Simulation summary

ordered GeZr0.5Ti0.5O3 (P4mm) by SCAN => directionally averaged hole effective mass (harmonic mean) 0.658 mₑ
Ni3Fe2Mn (Pmmm), (100) plane strained biaxially by -3.6%, remaining dimensions unchanged by PBEsol (remark: doubtful) => E_strained − E_unstrained 46.16 meV per atom
ScYCl6 (R3) by PBE+D3(BJ) => formation energy from the elements -2.36 eV atom⁻¹
WTiS3Te (P3m1) by LDA => electronic DOS in a window of about ±0.2 eV centered on the Fermi energy 0.698 states/eV per atom, maximum local spin moment 0.000 μB
Fe7La4Si6 (Im-3m) by PBE => net magnetization 0.24 μ_B/atom
ZnPbSe2 (R-3m) by PBE => electronic DOS in a window of about ±0.2 eV centered on the Fermi energy 0.037 states/eV per atom
ordered Sn0.25Ge0.5Si0.25O2 (Imm2), +1.5% isotropic strain within the (100) plane by rigid-ion Morse (force field) => E_strained − E_unstrained 5.488 meV per atom, average in-plane normal stress (+ tensile, − compressive) 5.461 GPa
KCuVN2 (P-4m2), +1% uniaxial strain along [110] by PBEsol => mean transverse strain ε_trans -0.120 %
Al10Cu2Co2Ir (P4mm), +2% isotropic strain within the (001) plane by PBEsol => electronic DOS in a window of about ±0.4 eV centered on the Fermi energy 0.447 states/eV per atom, E_strained − E_unstrained 7.620 meV per atom
ordered CoGe0.625Si0.375 (R3) by PBE => cell volume per atom 11.8 Å^3/atom
In3P2As (Imm2) by GFN1-xTB (tight binding) => cell volume per atom 27.0 Å^3/atom
HgBa2TeO6 (Fm-3m) by PBEsol => incompressibility 119 GPa
NiAgSrAs2 (I-4m2), -1% isotropic strain within the (001) plane by PBEsol (remark: without LO-TO splitting) => highest Γ-point phonon frequency 220 cm-1
Pb3P2O8 (C2) by PET-OMat-S (machine-learned potential) => incompressibility 20 GPa [experimental value: Pb3P2O8 (trigonal high-pressure phase, R-3m): bulk modulus = 43.93 GPa (298 K, fit to data at 1.8-6 GPa, extrapolated to zero pressure, compression)]
AlNiCo (P3m1) by EAM (force field) (remark: doubtful: it relaxed to a cell whose proportions differ from the given one's by over 8%; without LO-TO splitting) => highest Γ-point phonon frequency 268 cm-1
defect chalcopyrite cadmium gallium selenide, -1% isotropic strain within the (110) plane by GLLB-SC => electron effective mass 0.17 mₑ [experimental value: unstrained CdGa2Se4 (I-4): electron mass = 0.14 m_e (single crystal, 13 K, analysis of measured exciton spectra)]
CaCdO2 (P-4m2) by PBE => electron effective mass 0.32 mₑ
Ti3SiO8 (C2/m), +1.6% isotropic strain within the (001) plane by revPBE => calculated direct gap E_g,dir 1.436 eV
ordered In0.5Ga0.5Se0.5Te0.5 (P-6m2) by optB88-vdW (remark: without LO-TO splitting) => highest Γ-point phonon frequency 259 cm-1
SnZnCu2O4 (P-3m1), -2.4% isotropic strain within the (0001) plane by MACE-MPA-0 (machine-learned potential) => cell volume per atom 13.3 Å^3/atom
Mo2WNbS8 (Pmm2) by GFN1-xTB (tight binding) => incompressibility 55 GPa
CuNi (P-6m2) by EAM (force field) => cell volume per atom 11.5 Å^3/atom
ZnTe (F-43m) by GW (G₀W₀@PBEsol) => calculated direct gap E_g,dir 1.907 eV [experimental value: band gap = 2.26 eV (cubic, 300 K)]
Al3AgNi (P3m1) by PBE => cell length a 4.224 angstrom, lattice parameter c 15.44 angstrom, calculated density 5.170 g/cm³, average nearest-neighbour interatomic distance 2.468 angstrom, shortest center-to-vertex distance in the Al coordination polyhedron 2.371 angstrom, distance from Al to its farthest first-shell neighbor 2.947 angstrom